Formula & Space group & observed & Method & Atomic volume [Å3/atom] \\
\hline
Ti3Ta2N4 & P-3m1 & - & r²SCAN & 10.8 \\
(NO)(PF$_6$) & R3 & - & r2SCAN+rVV10 & 11.5 \\
Ti$_4$MoAl & P3m1 & - & r²SCAN & 16.5 \\
BaZnF4 & Cmc21 & volume = 14.85 Å³/atom (295 K, diffraction) & r²SCAN & 14.8 \\
Cs$_2$CdGeTe$_4$ & Pca2$_1$ & - & r2SCAN+rVV10 & 39.8 \\
LuHO & F$\bar{4}$3m & - & r²SCAN & 11.3 \\
Sc$_2$Fe$_3$Ga$_4$ & Fmmm & - & r²SCAN & 15.3 \\
MnIrAl$_4$ & Pmmm & - & r²SCAN & 13.9 \\
ScZr3C4 & Pm-3m & - & r²SCAN & 13.0 \\
TaNbV$_3$Ge & P6$_3$mc & - & r²SCAN & 14.9 \\
Li$_3$Ba$_2$NbN$_4$ & Cc & - & HSE & 15.5 \\
LiMgB$_3$ & R$\bar{3}$m & - & r²SCAN & 10.6 \\
NaTiOF$_3$ & P2$_1$/c & - & HSEsol & 12.7 \\
Li$_{12}$MgZn$_{12}$Ga$_4$Ge$_{16}$ & I$\bar{4}$3m & - & r²SCAN & 18.2 \\
Sr$_2$Cd$_{17}$ & R$\bar{3}$m & - & r²SCAN & 23.4 \\
Sr$_2$Pr$_3$As$_4$Br & P6$_3$/mmc & - & r2SCAN+rVV10 & 29.7 \\
Ag$_2$CdGeTe$_4$ & I$\bar{4}$ & - & HSE06+D3 & 30.6 \\
Co$_3$AlO$_6$ & R3 & - & r²SCAN & 8.5 \\
CsWOF$_6$ & Cm & - & r2SCAN+rVV10 & 16.4 \\
MgZnCl$_4$ & P2/m & - & r²SCAN & 22.7 \\
CaMg$_2$N$_2$ & P$\bar{3}$m1 & - & r²SCAN & 13.1 \\
MgTi$_4$O$_3$ & R$\bar{3}$m & - & r²SCAN & 11.4 \\
SrPbAlGeO6 & F-43m & - & r2SCAN+rVV10 & 10.8 \\
NaBeP & P4/nmm & - & r2SCAN+rVV10 & 15.6 \\